r²SCAN predicts that B20 manganese silicide has a near-Fermi-level density of states (DOS, window half-width ≈ 0.2 eV) of 0.447 states/eV per atom, a spin polarization around the Fermi energy of 7.63 % and a largest single-site spin moment (m_max) of 2.037 μB. Measurements on it find an ordered moment of 0.4 μB (cubic B20, for Mn, 0 K). LDA predicts that tetragonal ScTaO₄ (scandium orthotantalate) [P4̄m2, No. 115] (using the YTaO₄ cell parameters) has a computed bandgap of 2.87 eV. PET-OMat-S (machine-learned potential) gives monoclinic Sn₅Ge₃Si₂ [Cm, No. 8] an E_f of 0.08 eV per atom. PET-MAD-S 1.6 (machine-learned potential) gives orthorhombic Al₅P₂As₂Sb [Imm2, No. 44] (remark: without LO-TO splitting) a highest-frequency Γ mode without LO–TO splitting of 437 1/cm. GGA-PBE predicts that hexagonal RuSi (ruthenium monosilicide) [P6₃/mmc, No. 194] (NiAs-type starting geometry) (remark: doubtful: it includes the strain energy of another functional's geometry) has a total energy with respect to the P213 structure of 229.0 meV per atom. r²SCAN gives MgSiO3 [R32] (+2.4% uniaxial strain along [1-100]) a computed bandgap of 5.46 eV. As measured, unstrained MgSiO3 (enstatite, Pbca) has a band gap of 8.8 eV (300 K, normal-incidence specular reflectance). HSE predicts that tetragonal KLaSn₂O₆ [P4/mmm, No. 123] has a computed smallest valence-to-conduction band gap at the same k-point of 3.746 eV. GGA-PBE gives InGaAl2O6 [Cm] (-0.5% uniaxial strain along [100]) a strain energy of 0.107 meV per atom and a stress along the uniaxial loading direction (positive for tension) of -0.436 GPa. GGA-PBEsol predicts that LiCo2S2O2 [Cm] (+2.4% biaxial strain in the (001) plane) has a mean atomic volume of 11.9 Å³ per atom. rev-vdW-DF2 gives monoclinic TaNbO₅ [Pm, No. 6] (remark: doubtful) a hole effective mass (harmonic mean over directions) of 2.081 m₀. r²SCAN gives a sheet of HfSnS4 a VBM depth below vacuum of 6.81 eV. PET-OMAD-S+D3(BJ) (machine-learned potential) predicts that In2AsSb [P-4m2] has a shear modulus (VRH average) of 22.38 GPa, a modulus of elasticity (Hill average) of 58.79 GPa, an elastic stiffness c11 of 89.06 GPa, an elastic stiffness c12 of 26.83 GPa, an elastic stiffness c13 of 42.63 GPa and an elastic stiffness c33 of 70.55 GPa. PBE0@PBE predicts that monoclinic Ge₂SiN₄ [P2₁/m, No. 11] ((010) plane strained biaxially by -1.6%) has a computed smallest valence-to-conduction band gap at the same k-point of 5.139 eV. LDA gives monoclinic Y₃GaAlN₅ [Cm, No. 8] a hole effective mass (harmonic mean over directions) of 0.508 m₀. TPSS predicts that a nanosheet of Bi₃Sb₃Se₂STe₆ (remark: doubtful) has a CBM depth below vacuum of 4.87 eV. GFN1-xTB (tight binding) gives rhombohedral GaAlP₂ [R3m, No. 160] a lowest zone-centre optic mode frequency (negative when imaginary) of 82.32 1/cm.